## rutile magnesium difluoride (space group P4₂/mnm), pressure: 10 GPa
GGA-PBEsol results
calculated minimum direct energy gap: 7.518 eV
observed: MgF2 (P42/mnm) at ambient pressure: band gap = 12.2 eV

## BaSrHf2O6 (space group P4/mmm), +1.5% biaxial strain in the (001) plane
HSE06@PBE results
calculated minimum direct energy gap: 5.596 eV

## MoSnSi (space group P3212), -3% biaxial strain in the (0001) plane
HSE06@PBE results
calculated minimum direct energy gap: 0.862 eV

## Sn₃SSe₅ (space group P3m1)
GGA-PBE results
calculated minimum direct energy gap: 0.803 eV
observed: Sn3SSe5 (alloy, P-3m1): optical gap = 1.41 eV (300 K, piezoreflectance)